## Cs2In7Sb (P-4m2)
r²SCAN+rVV10 results
volume: 32 Å³ per atom

## Ba2SrTeO6 (R-3)
r²SCANh results
volume: 16 Å³ per atom

## BN (F-43m)
hybrid DFT (HSE06) results
volume: 6 Å³ per atom
experiment: volume 5.91 Å³/atom (diffraction)

## Mg2PtO4 (Imma)
r²SCAN+rVV10 results
volume: 11 Å³ per atom

## MgHfN2 (I4_1/amd)
hybrid DFT (HSE06) results
volume: 11 Å³ per atom

## MgSc2Te4 (Fd-3m)
DFT (r2SCAN) results
volume: 32 Å³ per atom

## Sc7Ru2Te2 (Imm2)
hybrid DFT (HSE06) results
volume: 22 Å³ per atom

## K2Zn6O7 (P4_2/mnm)
r²SCANh results
volume: 13 Å³ per atom
experiment: K2Zn6O7 (P42nm): volume 13.20 Å³/atom (diffraction)